Computed values

## rhombohedral Al$_{3}$Ti$_{8}$N$_{7}$ (R$\bar{3}$m), neutral aluminum monovacancy, under aluminum-rich conditions
r2SCAN results
formation energy: 2.45 eV

## tetragonal Ac$_{2}$AlVO$_{6}$ (I4/mmm), element: V
PBEsol+U+V (U and V by linear response) results
largest moment of an atom by PBEsol+U+V: 1.51 μB

## tetragonal SnGe$_{3}$O$_{8}$ (110) (P$\bar{4}$2$_{1}$m)
r2SCAN results
surface energy: 1.12 J/m²

## NaBe2Ge3P7 (Pmmn)
HSE06 results
calculated band gap: 0.64 eV

## orthorhombic BaBeH$_{4}$ (001) (Pnma)
r2SCAN results
surface energy: 0.37 J/m²

## rhombohedral Ca$_{3}$Ir$_{2}$ (0001) (R$\bar{3}$)
r2SCAN results
surface energy: 0.57 J/m²

## tetragonal YBiTe (P4/nmm)
r2SCAN results
shear modulus: 33 GPa
Young's modulus: 83 GPa

## rhombohedral K$_{3}$LaIrO$_{6}$ (R$\bar{3}$c)
PBEsol results
formation energy: -1.74 eV per atom

## Cu9O8(O2) (P21/c)
r2SCAN+U+rVV10 results
bulk modulus: 140 GPa

## KNb12C8Se8 (P63/mmc)
r2SCAN results
magnetic moment: 0.00 μB per atom

## tetragonal Ba$_{2}$La$_{8}$Al$_{2}$O$_{3}$Te$_{2}$ (I4/mmm)
r2SCAN+rVV10 results
volume: 27.7 Å³ per atom

## HfSnO3 (R-3)
G₀W₀@r2SCAN results
calculated excess of the least direct gap over the band gap by G0W0, before the exciton: 1.15 eV

## hexagonal TaC (tantalum(IV) carbide) (P6$_{3}$/mmc)
r2SCAN results
volume: 11.1 Å³ per atom
observed: TaC (Fm-3m): volume = 11.04 Å³/atom (diffraction)

## orthorhombic In$_{2}$VO$_{4}$(AsO$_{4}$) (Pmc2$_{1}$)
r2SCAN results
magnetic moment: 0.00 μB per atom

## TiMnSn4 (P6222)
r2SCAN results
formation energy: -0.11 eV per atom

## monoclinic Sc$_{4}$Zr$_{2}$Nb$_{4}$GeC$_{8}$ (P2/m), helium interstitial
revTPSS results
remark: in a cell of 38 atoms
binding energy of one added He atom: -0.75 eV
volume that one added He atom takes up: 3.9 Å³